{"formula": "Li2BeC", "sg": "P63/mmc", "xc": "r2SCAN meta-GGA", "ρ_calc [g/cm3]": 1.74, "energy above the convex hull of competing phases [meV per atom]": 112, "E_coh per atom [eV per atom]": 3.67, "total density of states (TDOS) at E_F [per eV per atom]": 0.06}
{"formula": "tetragonal ordered In₀.₅Ga₀.₂₅Al₀.₂₅N", "sg": "I4̄", "xc": "r2SCANh", "calculated E_gap [eV]": 2.02}
{"formula": "hexagonal Fe1 Ir1", "sg": "P6̄m2", "xc": "r2SCAN meta-GGA", "net spin moment [μ_B/atom]": 0.00}
{"formula": "cubic Cu2 Zn1 Zr1", "sg": "Fm3̄m", "xc": "r2SCAN meta-GGA", "modulus of elasticity in shear [GPa]": 50, "tensile modulus [GPa]": 133}
{"formula": "tetragonal Lu1 Na3 Sb2", "sg": "P4₂/nmc", "xc": "r2SCAN meta-GGA", "atomic volume [Å³/atom]": 31.3}
{"formula": "orthorhombic Ge4 Ir4 U3", "sg": "Immm", "xc": "r2SCAN meta-GGA", "calculated E_gap [eV]": 0.00}
{"formula": "orthorhombic Cd1 Hg1 O4 Pb1", "sg": "Pmc2₁", "xc": "r2SCAN meta-GGA", "ΔE_f [eV per atom]": -0.88}
{"formula": "tetragonal Ag1 O4 Re1", "sg": "I4₁/amd", "xc": "r2SCAN meta-GGA", "atomic volume [Å³/atom]": 15.8, "experimental value": "Ag1 O4 Re1 (I41/a): volume 14.18 Å³/atom (297 K, diffraction)"}